- Ta₂MoWIr₆Co₆ (Imm2, #44): GGA-PBEsol cell volume per atom 13 A^3/atom
- ilmenite-type NiTiO₃: GGA-PBEsol absorption edge at α = 10 μm⁻¹ 2.087 eV, reflectivity at 589 nm 30.02 %, n at 589 nm 3.343, imaginary part of the refractive index at 589 nm 0.496, n at 193 nm 1.503
- rock-salt TaC, Pd-for-Ta substitution, 1/16 substitution: HSEsol DOS within ~0.4 eV of EF 0.294 states/eV per atom
- beta-ZrSi (Cmcm, #63): r²SCAN cell volume per atom 18 A^3/atom; vs experimental value: volume 17.49 Å³/atom (diffraction)
- Mg₄YCu (Cmmm, #65), Cd-for-Mg substitution (site 2 of 6), 1/32 substitution: LDA (remark: doubtful: it includes the strain energy of another functional's geometry) substitutional energy -0.4 eV
- Pb3O4 (Pbam), Te substituting for Pb (site 1 of 2), 16.7% Te: Hartree-Fock calculated largest Eg near the Fermi energy 7.565 eV, calculated E_LUMO − E_HOMO 7.565 eV; vs experimental value: undoped Pb3O4 (P42/mbc): band gap 2.1 eV (diffuse reflectance spectroscopy)
- CdTe (Pbca): LDA (remark: doubtful: it includes the strain energy of another functional's geometry) heat of formation -0.3 eV atom⁻¹; vs experimental value: CdTe (F-43m): formation enthalpy -92 kJ/mol (298 K)
- Mg2CdO3 (Cc), (010) surface, 10.1 Å film: HISS (remark: doubtful: it includes the strain energy of another functional's geometry) surface energy per unit area 1.2 J m-2
- WMoSe4 (P-6m2), neutral Mo interstitial, 24-atom cell: HSE calculated E_LUMO − E_HOMO 0.000 eV
- HfTiIr4Zn2 (P4/mmm), neutral Zn vacancy (site 1 of 2), 32-atom cell: vdW-DF-cx DOS within ~0.4 eV of EF 0.260 states/eV per atom
- CuN3C3H4Cl (P-1), neutral Cu-on-C antisite (site 1 of 3), 24-atom cell: rVV10 net spin magnetisation per cell 1 μ_B, largest on-site spin moment 0.178 μ_B
- hexagonal close-packed Ni, substitutional Au atom, 1/36 substitution: r²SCAN DOS within ~0.4 eV of EF 1.369 states/eV per atom, electron spin polarization in an energy window around EF -77.39 %, largest on-site spin moment 0.757 μ_B
- PbI₂ (P3m1, #156), sheet, 4 monolayers: LDA calculated min. direct gap 2.120 eV; vs experimental value: PbI2 (R-3m): band gap 2.8 eV (film, 2 layers, scanning tunnelling spectroscopy)
- lithium niobite (LiNbO₂), Ru-for-Li substitution, 1/8 substitution: PBEsol+SOC net spin magnetisation per cell 0.999 μ_B, largest on-site spin moment 0.720 μ_B, largest magnitude of the atomic orbital moment μL 0.042 μ_B
- CaMgRu2O6 (P312): GGA-PBEsol (remark: not the ground state) bulk modulus B 124 GPa
- benitoite-type BaSi₄O₉, Co-for-Si substitution (6-fold site), 1/8 substitution: GGA-PBEsol (remark: doubtful) substitutional energy 6.7 eV
- MgHgTeSe (Pm, #6): r²SCAN hole effective mass mh* harmonically averaged over directions 0.481 m0, modulus of rigidity (Hill average) 14.42 GPa, Young's modulus E in the Hill approximation 38.94 GPa, mixing energy relative to MgHgTe₂ and MgHgSe₂ in the Pmn21 structure 14.48 meV atom⁻¹, Poisson's ratio (Voigt–Reuss–Hill average) 0.350, polycrystalline longitudinal elastic wave velocity vl 3.295 km s⁻¹
- (112̄0)-oriented BaLaAl₂Ge₂ surface (P3̄m1, #164), thickness t = 8.6 Å: HSE vacuum work function 3.6 eV
- Pt₅PdTe₁₂ (C2/m, #12), neutral Te vacancy (site 3 of 4), pure-element reservoirs, 36-atom supercell: r²SCAN (remark: doubtful: it includes the strain energy of another functional's geometry) energy of formation 1.6 eV
- Sc4Rh2CuZn (R-3m), (10-10) surface, 5.3 Å film: SG4 DOS within ~0.2 eV of EF 0.906 states/eV per atom
- Ba₂N₆BrCl (Pm, #6): HSE mean Cl–neighbor distance (16 nearest neighbors) 3.516 Å, mean Br–neighbor distance (16 nearest neighbors) 3.519 Å
- Mg4Ag5Bi (P4/mmm): PET-OMat-S (machine-learned potential) bulk modulus B 59 GPa
- Sc₂CoSnO₆ (R3, #146), N-for-O substitution (site 1 of 2), 1/24 substitution: r2SCAN+rVV10 (remark: doubtful: it includes the strain energy of another functional's geometry) substitutional energy 4.4 eV
- La2MnRh3Sb4 (P-4m2), neutral Sb-on-Rh antisite (4-fold site), 30-atom cell: GGA-PBEsol DOS within ~0.4 eV of EF 0.538 states/eV per atom, electron spin polarization in an energy window around EF -21.69 %, net spin magnetisation per cell 10.36 μ_B, largest on-site spin moment 3.523 μ_B
- (112̄0)-oriented PdAg surface (P6̄m2, #187), thickness t = 5.6 Å: GGA-PBEsol surface energy per unit area 1.6 J m-2
- NbVP₈ (C2, #5): GGA-PBEsol heat of formation -0.4 eV atom⁻¹
- Hf4ZrS8Te2 (C2/m), sheet, 1 layer: HSE06+D3 calculated energy band gap 0.7 eV
- Li3UO4 (I4/mmm), (100) surface, 8.9 Å film: MACE-MPA-0 (machine-learned potential) surface energy per unit area 0.5 J m-2
- (100)-oriented Cd₃Hg₂S₄Te surface (Imm2, #44), thickness t = 8.5 Å: HISS valence band maximum below the vacuum level 6.1 eV
- (311)-oriented Li₂O surface (Fm3̄m, #225), thickness t = 13.8 Å: HISS valence band maximum below the vacuum level 5.7 eV
- InGaBi₂, (110) film, ca. 13 Å thick, in the ordered crystal's own setting: WC vacuum work function 4.1 eV
- (110)-oriented MnCoPtGa surface (F4̄3m, #216), thickness t = 8.4 Å: MS1 DOS within ~0.2 eV of EF 0.389 states/eV per atom, electron spin polarization in an energy window around EF 12.00 %, largest on-site spin moment 3.964 μ_B